DFT results

Ge2SnSiO8 (Pmmm) / HSE06 / calculated E_gap: 3.42 eV
BP (P63/mmc, #194), two-dimensional structure, 3 layers / rVV10 / calculated E_gap: 0.31 eV [measured: bulk BP (F-43m): band gap 2.0 eV (298 K)]
Sn3Si3N8 (Pm) / PBEsol / calculated E_gap: 1.45 eV
ordered W0.5Mo0.5O3 (Amm2, #38), two-dimensional structure, 1 layer / rev-vdW-DF2 (remark: doubtful: the gap is so narrow that the bands may be crossed or inverted) / calculated E_gap: 0.03 eV
W2CO (P3m1, #156) / r²SCAN / calculated E_gap: 0.00 eV
GaS, two-dimensional structure / HSE06@PBE / calculated E_gap: 3.13 eV
Hf2N2Se (P-3m1, #164) / r²SCAN / calculated E_gap: 0.92 eV
ordered Mg0.5Zn0.5O (Cmmm, #65), (010) face, 11.8 Å film / PBEsol / calculated E_gap: 0.00 eV [measured: Mg0.5Zn0.5O (alloy): band gap 4.5 eV (film)]
BiSbI6 (R3, #146), two-dimensional structure, 1 layer / PBE+D3 / calculated E_gap: 2.31 eV
ZrSSe (P3m1, #156), two-dimensional structure, 3 layers / rev-vdW-DF2 / calculated E_gap: 0.53 eV [measured: bulk ZrSSe (alloy, P-3m1): band gap 1.32 eV (optical absorption)]
Ga4Se3S (Cm), sheet, 1 layer / LDA / calculated E_gap: 1.92 eV
ScB2N3 (C2/m, #12) / r²SCAN (remark: doubtful: so small a gap may close between the k-points) / calculated E_gap: 0.03 eV